According to non-SCC DFTB (tight binding), the (1 0 0) surface of α-cristobalite silicon(IV) oxide (5.1 Å thick) has a surface formation energy of 0.88 J m-2. In experiments on SiO2 (amorphous), the mean surface energy is 0.27 J/m² (surface enthalpy).
At the DFT-PBE level, the (0 0 1) surface of NaGdO2 in I41/amd (10.6 Å thick) shows a maximum site-projected spin moment of 6.769 μ_B.
According to DFT-PBE, HfZrSe4 in C2/m (remark: doubtful: it includes the strain energy of another functional's geometry) has a formation energy from the elements of -1.33 eV per atom.
According to DFT-PBE, a tungsten dopant on an arsenic site (W_{As}) in famatinite-type Cu3AsSe4 (site fraction 1/4) has a N(E) within ~0.4 eV of E_F of 0.387 states/eV per atom.
At the DFT-PBEsol level, a neutral phosphorus-on-arsenic antisite defect (P_{As}) in CrPAs in C2/m (36-site supercell) shows a mean outward displacement of first-shell atoms from the defect site of -0.027 Å and a maximum host-atom displacement of 0.045 Å.
According to optB88-vdW, a neutral zirconium-on-vanadium antisite defect (Zr_{V}) in ZrTiVN3 in P3m1 (24-site supercell) has a N(E) within ~0.4 eV of E_F of 0.483 states/eV per atom, a total magnetic moment per cell of 0.021 μ_B and a maximum site-projected spin moment of 0.007 μ_B.
According to PET-MAD-S 1.6 (machine-learned potential), Sc2GaAlS6 in Cm has a mean atomic volume of 20.4 Å3/atom.
According to DFT-PBE, the (11-20) surface of CaInAlO4 in R3m (5.1 Å thick) (remark: doubtful: it includes the strain energy of another functional's geometry) has a surface formation energy of 0.67 J m-2.
According to DFT-PBE, the (11-20) surface of Mg4SeTe3 in P3m1 (6.8 Å film) has an E_vac − E_VBM of 5.78 eV.
According to PET-OMAD-S (machine-learned potential), a gallium dopant on a germanium site (Ga_{Ge}) (next to 4 Ge) in SnGe3 in P3m1 (site fraction 1/27) has a ΔE_sub of -0.12 eV.
At the r2SCAN+rVV10 level, Zn substituting for Ga (site 2 of 2) in In2Ga2SSe3 in P3m1 (1 in 8) (remark: doubtful) shows a ΔE_sub of 0.64 eV.
According to DFT-HSE06, the (0 0 1) surface of cadmium monoxide (CdO) in Fm-3m (7.1 Å thick) has a calculated lowest direct band-gap energy E_dir of 2.429 eV. Measurements on bulk CdO (Fm-3m) find a smallest direct gap of 2.28 eV (100 K, thermoreflectance).
At the LAK level, a neutral carbon-on-silicon antisite defect (C_{Si}) (next to 2 C) in Si3C in P-4m2 (+1.2% biaxial strain in the (001) plane, 32-atom supercell) shows a N(E) within ~0.4 eV of E_F of 0.082 states/eV per atom.
At the DFT-PBE level, CoNiAs2 in Pnnm shows a mean atomic volume of 14.1 Å3/atom.
At the PBEsol0 level, Si6Ge5Sn in P3m1 shows a calculated max. energy gap near E_F of 1.406 eV and a calculated energy of the lowest unoccupied state relative to the highest occupied state of 1.406 eV.
At the DFT-PBE level, the (11-20) surface of GeSiCSn in R3m (7.5 Å thick) shows a calculated band gap E_g of 0.20 eV.
At the DFT-r2SCAN level, a neutral aluminum-on-yttrium antisite defect (Al_{Y}) in Y2AlSi2 in C2/m (35-site supercell) shows a mean outward displacement of first-shell atoms from the defect site of -0.006 Å and a maximum host-atom displacement of 0.086 Å.
At the PBE+D3(BJ) level, a sheet of tin(II) oxide (SnO) in Pmn21 (3 layers thick) shows a CBM depth below vacuum of 3.29 eV. Experimentally, SnO (P4/nmm) has an electron affinity of 3.8 eV (printed film about 4 nm thick, UPS).
According to PW91, the (10-10) surface of delafossite AgInO2 in R-3m (4.8 Å film) (remark: doubtful: it includes the strain energy of another functional's geometry) has a surface formation energy of 1.39 J m-2.
According to TPSS, the (110) surface of LiInO2 in I41/amd (9.2 Å film) (remark: doubtful: it includes the strain energy of another functional's geometry) has a surface formation energy of 1.44 J m-2.
At the PBE+D3(BJ) level, W2S3Se in Pm shows an average interlayer spacing of 6.136 Å.
According to DFT-PBEsol, a niobium dopant on a titanium site (Nb_{Ti}) (site 2 of 3) in TiSiC2 in P3m1 (site fraction 1/9) has a maximum site-projected spin moment of 0.112 μ_B.
According to DFT (LDA), TiSnS2Se2 in P2/m has a formation energy from the elements of -0.86 eV per atom.
At the DFT-PBEsol level, Cs4H4SeS3O16 in P1 shows a mean atomic volume of 16.5 Å3/atom.
At the MACE-MPA-0 (machine-learned potential) level, MgZnSn4O10 in Amm2 shows a compression modulus of 136 GPa.
According to DFT-PBE, a sheet of BiSbTe2Se has an E_vac − E_VBM of 5.36 eV.
According to DFT-PBE, Ta3Ni2Si in Fd-3m has a N(E) within ~0.4 eV of E_F of 0.834 states/eV per atom.
At the r2SCAN+rVV10 level, the (0001) surface of alpha-quartz germanium(IV) oxide in P3221 (9.6 Å thick) shows an E_vac − E_VBM of 8.71 eV.
According to PET-OMAD-S (machine-learned potential), a sheet of Ge2SeTe in P21/m (1-layer slab) (remark: doubtful: it includes the strain energy of another functional's geometry) has a formation energy from the elements of -0.10 eV per atom.
According to optB88-vdW, a sheet of antimony(III) bromide (SbBr3) in C2/m (4 layers thick) has a cleaving energy of 0.30 J m-2.
At the DFT-HSE06 level, a (11-20) film of zinc monoselenide (ZnSe) (~8 Å thick) shows a CBM depth below vacuum of 3.42 eV.
At the PBE+D3 level, a sheet of LiBiCl4 in C2/m (2 layers) shows a CBM depth below vacuum of 4.37 eV.